DFT results

Zr2CrAg in P4/mmm, #123, -2% biaxial strain in the (001) plane | vdW-DF-cx | density of states within about 0.2 eV of the Fermi level: 1.015 states/eV per atom | mean Fermi velocity: 3.025 10⁵ m/s
Ni2ZnSi2 in C2/m, #12 | DFT-LDA | volume: 13.2 Å³ per atom
MoRu12 in Im-3, #204, +1.5% biaxial strain in the (001) plane | r2SCAN meta-GGA | density of states within about 0.4 eV of the Fermi level: 1.102 states/eV per atom | energy relative to the unstrained cell: 9.891 meV/atom | mean in-plane stress, positive in tension: 7.316 GPa
CsSiH in P2_1/m, #11 | PET-MAD-S 1.6 (machine-learned potential) | energy of formation: -0.15 eV per atom
Zn3SnSe2Te2 in P4/mmm | mBEEF | density of states within about 0.2 eV of the Fermi level: 0.234 states/eV per atom
wurtzite ZnTe in P63mc | PBEsol+D3 | mean electron mass: 0.09 electron masses [experiment: ZnTe (cubic (Td), F-43m): electron mass = 0.12 m_e (single crystal)]
TiSnS4 in P-4m2, #115 | DFT (PBEsol) | energy of formation: -0.85 eV per atom
VPt8 in I4/mmm | PET-OMat-S (machine-learned potential) | elastic constant C44: 101.2 GPa | Poisson's ratio (Hill average): 0.365 | longitudinal speed of sound in a polycrystal: 4.153 km/s | transverse speed of sound in a polycrystal: 1.916 km/s | elastic Debye temperature: 259.1 K
CuGeS3 in P2_1/m, #11 | PBEsol+DMFT | calculated band gap: 0.00 eV
Ga2SeS in P21/m | HSE06+D3 | calculated band gap: 2.25 eV
SiS2 in Pa-3, #205 | r2SCAN+rVV10 (remark: doubtful: it includes the strain energy of another functional's geometry) | energy relative to the C2/m structure: 293.2 meV/atom
IrCuAl6 in P-6m2 | DFT-LDA (remark: doubtful: it includes the strain energy of another functional's geometry) | energy of formation: -0.30 eV per atom
HfTa2NbC3 in R3m, #160 | SevenNet-l3i5 (machine-learned potential) (remark: without LO-TO splitting) | top optical phonon: 615 cm⁻¹
Ag3TeO3F3 in R3, #146 | SevenNet-0 (machine-learned potential) (remark: doubtful: it relaxed to a cell whose proportions differ from the given one's by over 8%) | volume: 15.5 Å³ per atom
MnCo4Te6 in R-3, #148 | DFT (PBEsol) (remark: not the ground state) | density of states within about 0.4 eV of the Fermi level: 0.824 states/eV per atom | spin polarisation near the Fermi level: -10.11 % | largest spin moment on one atom: 2.726 μB
CaPb2 in R-3m, #166 | DFT-LDA | volume: 31.9 Å³ per atom
Ti2TaNbCo4Al4 in Cm, +3% biaxial strain in the (001) plane, other dimensions held | r2SCAN meta-GGA | density of states within about 0.4 eV of the Fermi level: 0.741 states/eV per atom | energy relative to the unstrained cell: 28.76 meV/atom | mean in-plane stress, positive in tension: 10.58 GPa
ordered PbZnSe1.75Te0.25 in P3m1, #156, on the lattice of Cd4Zn4Se7Te | BLYP | calculated band gap: 0.17 eV
PuCo2Si2 in Fmmm, #69 | DFT (PBEsol) | longest distance from Si to its first shell of neighbours: 2.472 Å
BaLuCuFeO5 in P4mm, #99, +0.75% uniaxial strain along [110] | r2SCAN meta-GGA (remark: not the ground state) | lattice constant a: 3.861 Å | lattice constant c: 7.689 Å | density: 7.415 g/cm³ | mean distance to the nearest neighbour: 2.065 Å | shortest distance from Cu to its first shell of neighbours: 1.937 Å | longest distance from Cu to its first shell of neighbours: 1.937 Å [experiment: unstrained BaLuCuFeO5 (P4mm): a = 3.857, c = 7.646 Å (powder XRD)]
CBrN in R3m, #160 | r2SCAN+D3(BJ)+SOC | volume: 21.7 Å³ per atom
CrPt2 in I4/mmm, #139 | rSCAN | net moment: 0.00 μB per atom
A15 V3Si, -0.75% uniaxial strain along [111] | vdW-DF2 | volume: 13.5 Å³ per atom [experiment: unstrained V3Si (Pm-3n): volume = 13.30 Å³/atom (diffraction)]
LuTaN2 in P63/mmc | WC | density of states within about 0.2 eV of the Fermi level: 0.020 states/eV per atom
AuCu2Li in I-4m2 | r2SCAN meta-GGA | density of states within about 0.2 eV of the Fermi level: 0.251 states/eV per atom | mean Fermi velocity: 10.22 10⁵ m/s
InAlP2 in P-4m2, at 2 GPa | r2SCAN meta-GGA | lattice constant a: 3.982 Å | lattice constant c: 5.642 Å | density: 3.781 g/cm³ | mean distance to the nearest neighbour: 2.405 Å
SrP6 in Pm-3m | DFT-LDA | density of states within about 0.2 eV of the Fermi level: 0.418 states/eV per atom
CdSrPBr in R3m, #160 | DFT (PBEsol) (remark: without LO-TO splitting) | top optical phonon: 270 cm⁻¹
IrRuZnGa in F-43m, +2% biaxial strain in the (110) plane | CHGNet 0.3.0 (machine-learned potential) | volume: 14.1 Å³ per atom
ordered Mg0.25Zn0.75Te in P3m1, #156 | PET-OMat-S (machine-learned potential) | energy of formation: -0.57 eV per atom
ordered NaLiMg0.5Zn0.5Te2 in Cm, #8, +3.6% uniaxial strain along [010] | r2SCAN+rVV10 | volume: 27.1 Å³ per atom
1T-VS2 in P-3m1, -1% biaxial strain in the (10-10) plane | r2SCAN+D3(BJ) | volume: 16.5 Å³ per atom